First-principles data

1. rock-salt LaS, +1% biaxial strain in the (001) plane: r2SCAN ρ(300 K) 18.8 μΩ·cm [measured: unstrained LaS (NaCl type, Fm-3m): resistivity 30 μΩ cm]
2. WMoSi4 (Cmmm): PBEsol ρ(300 K) 12.8 μΩ·cm
3. MoW2 (P-3m1, trigonal): r2SCAN ρ(300 K) 5.2 μΩ·cm
4. rock-salt YS (Fm-3m), +0.8% biaxial strain in the (001) plane: r2SCAN ρ(300 K) 28.9 μΩ·cm
5. NaTl-type ZnLi: PBEsol ρ(300 K) 7.0 μΩ·cm
6. B11 AgZr (P4/nmm, tetragonal), at 6 GPa: PBEsol ρ(300 K) 13.0 μΩ·cm
7. fluorite-type NiSi2: r2SCAN ρ(300 K) 11.6 μΩ·cm [measured: resistivity 50 μΩ cm (approximate value, silicide formed at 750 C)]
8. CdBa (Pm-3m, cubic): r2SCAN ρ(300 K) 26.1 μΩ·cm
9. D022 Al3Nb: r2SCAN (remark: doubtful) ρ(300 K) 21.8 μΩ·cm
10. hcp Li: PBEsol ρ(300 K) 10.0 μΩ·cm [measured: Li (Im-3m): resistivity 8.55 μΩ cm (DC)]
11. NaCl-type YSe: PBEsol (remark: doubtful) ρ(300 K) 30.0 μΩ·cm
12. rock-salt NbC (Fm-3m, cubic): PBEsol ρ(300 K) 18.0 μΩ·cm [measured: resistivity 19 μΩ cm]
13. Ti2AlB (P63/mmc): r2SCAN ρ(300 K) 31.1 μΩ·cm
14. ZrGa3 (I4/mmm), on the lattice of TiGa3: PBEsol ρ(300 K) 9.8 μΩ·cm
15. VB2 (R-3m, rhombohedral): PBEsol (remark: doubtful) ρ(300 K) 24.6 μΩ·cm [measured: VB2 (P6/mmm): resistivity 13 μΩ cm (295 K, handbook value)]
16. NbZr3N4 (Pm-3m, cubic), on the lattice of Ti3NbN4: PBEsol ρ(300 K) 9.5 μΩ·cm